{"compound": "Mg2RuIn3", "space_group": "R-3m", "method": "LDA", "remark": "doubtful: it includes the strain energy of another functional's geometry", "E_f [eV atom⁻¹]": -0.02}
{"compound": "SrMn2Sb2", "space_group": "P-3m1", "system": "+2% biaxial strain in the (0001) plane", "method": "PBEsol", "remark": "not the ground state", "net magnetic moment μ [Bohr magnetons per atom]": 1.42}
{"compound": "Mg2Sb3As", "space_group": "C2", "method": "LDA", "E_f [eV atom⁻¹]": -0.19}
{"compound": "β-oxalic acid (C2H2O4)", "system": "at a pressure of 4 GPa", "method": "MACE-MPA-0+D3(BJ) (machine-learned potential)", "remark": "without LO-TO splitting", "top zone-centre optical mode [cm^-1]": 2341}
{"compound": "MgZn2Se3", "space_group": "I-4m2", "method": "HSE06", "calculated smallest valence-to-conduction band gap at the same k-point [eV]": 2.757}
{"compound": "InAlPSb", "space_group": "Pmm2", "method": "r2SCAN", "E_f [eV atom⁻¹]": -0.35}
{"compound": "Ag2P", "space_group": "Fm-3m", "method": "PBEsol", "density of electronic states g(E) within roughly 0.4 eV on either side of the Fermi level [states/eV per atom]": 0.416, "highest Gamma-point phonon wavenumber of the calculated cell [cm^-1]": 262.5}
{"compound": "Pt3Ag2Cu", "space_group": "P-3m1", "method": "PBEsol", "density of electronic states g(E) within roughly 0.2 eV on either side of the Fermi level [states/eV per atom]": 0.417, "G_Hill [GPa]": 68.74, "polycrystalline Young's modulus (Hill) [GPa]": 185.8, "elastic stiffness coefficient c11 [GPa]": 357.3, "elastic stiffness coefficient c12 [GPa]": 152.3, "elastic stiffness coefficient c13 [GPa]": 138.4}
{"compound": "K2PbSTe", "space_group": "P21/m", "method": "r2SCAN", "static k value": 9.3}
{"compound": "Zr4AgGa", "space_group": "I422", "method": "HSE06", "volume [Å3/atom]": 20.8}
{"compound": "Ti2MoCu", "space_group": "Fm-3m", "method": "AM05", "volume [Å3/atom]": 14.5}
{"compound": "Mo3RuCN", "space_group": "C2", "method": "HSE06", "calculated E_g [eV]": 0.00}
{"compound": "Cs2Li2TiTe4", "space_group": "C222", "method": "PBEsol", "volume [Å3/atom]": 35.2}
{"compound": "GdGa3O6", "space_group": "R3", "method": "MACE-MPA-0 (machine-learned potential)", "G_Hill [GPa]": 59.77, "polycrystalline Young's modulus (Hill) [GPa]": 159.0, "highest Gamma-point phonon wavenumber of the calculated cell [cm^-1]": 641.2, "formation energy referenced to the R-3c phases of Ga2O3 and Gd2O3 [meV atom⁻¹]": 57.85, "Poisson's ratio (Voigt–Reuss–Hill average)": 0.330, "isotropic aggregate V_P [km/s]": 5.843}
{"compound": "TiAlMoNi", "space_group": "Cmm2", "method": "PBEsol", "E_f [eV atom⁻¹]": -0.33}
{"compound": "Al5AsSb4", "space_group": "R3m", "system": "+1% [1-100] uniaxial strain", "method": "r2SCAN", "volume [Å3/atom]": 28.3}
{"compound": "NiCuIn", "space_group": "Imma", "method": "SevenNet-0 (machine-learned potential)", "volume [Å3/atom]": 16.7}
{"compound": "VMo2P3", "space_group": "R32", "method": "rMS-RPBEl", "volume [Å3/atom]": 14.0}
{"compound": "MgAg2GeSe4", "space_group": "I-4", "system": "+0.8% [100] uniaxial strain", "method": "PET-MAD-S 1.6 (machine-learned potential)", "remark": "without LO-TO splitting", "top zone-centre optical mode [cm^-1]": 284}
{"compound": "La2Y2O4TeSe", "space_group": "Amm2", "method": "r2SCAN", "minimum optical phonon frequency ω_min at the Γ point (imaginary modes negative) [cm^-1]": 58.82, "⟨ε_∞⟩": 5.912, "long-wavelength index of refraction (isotropic average)": 2.431}
{"compound": "LaYMn2Os2P4", "space_group": "C222", "method": "r2SCAN", "ρ [g/cm3]": 8.765, "mean nearest-neighbor separation [Å]": 2.458, "lattice parameter a [Å]": 5.682, "b-axis length [Å]": 9.870, "lattice parameter c [Å]": 5.689, "mean Os-site bond distance (CN = 4) [Å]": 2.288}
{"compound": "BeZn3Se3Te", "space_group": "R3m", "method": "HSE06", "calculated smallest valence-to-conduction band gap at the same k-point [eV]": 1.741}
{"compound": "CuCd2", "space_group": "Fm-3m", "method": "PBEsol", "density of electronic states g(E) within roughly 0.4 eV on either side of the Fermi level [states/eV per atom]": 0.390, "highest Gamma-point phonon wavenumber of the calculated cell [cm^-1]": 183.8}
{"compound": "BaTi2O5", "space_group": "C2", "method": "r2SCAN+rVV10", "volume [Å3/atom]": 12.6, "experimental value": "volume 12.70 Å³/atom (293 K, diffraction)"}
{"compound": "TaRhCoCu", "space_group": "F-43m", "method": "PET-OMat-S (machine-learned potential)", "G_Hill [GPa]": 52.37, "polycrystalline Young's modulus (Hill) [GPa]": 145.6, "elastic stiffness coefficient c11 [GPa]": 237.9, "elastic stiffness coefficient c12 [GPa]": 210.5, "elastic stiffness coefficient c44 [GPa]": 116.8, "Poisson's ratio (Voigt–Reuss–Hill average)": 0.390}
{"compound": "AgCuZnSiTe2Se2", "space_group": "P1", "method": "HISS", "calculated E_g [eV]": 2.15}
{"compound": "BeCdSe2", "space_group": "P-4m2", "system": "in the unit cell of BeZnSe2", "method": "r2SCAN", "calculated E_g [eV]": 2.56}
{"compound": "VSi3C4", "space_group": "Cm", "method": "r2SCAN", "density of electronic states g(E) within roughly 0.2 eV on either side of the Fermi level [states/eV per atom]": 0.246, "spin polarization near the Fermi level [%]": 99.30, "largest local magnetic moment (spin contribution) [μB]": 0.824}
{"compound": "CsBaIrH6", "space_group": "F-43m", "method": "HSE06", "calculated smallest valence-to-conduction band gap at the same k-point [eV]": 4.236}
{"compound": "In3AlSe6", "space_group": "R3", "system": "+1.5% biaxial strain in the (0001) plane, other dimensions held", "method": "HSE06", "calculated smallest valence-to-conduction band gap at the same k-point [eV]": 0.466}
{"compound": "SrScPt2Ga4", "space_group": "Amm2", "method": "r2SCAN", "volume [Å3/atom]": 18.6}
{"compound": "Ga7P5Sb2", "space_group": "R3m", "method": "r2SCAN", "ρ [g/cm3]": 4.662, "mean nearest-neighbor separation [Å]": 2.394, "lattice parameter a [Å]": 3.991, "lattice parameter c [Å]": 68.67, "mean Ga-site bond distance (CN = 4) [Å]": 2.450}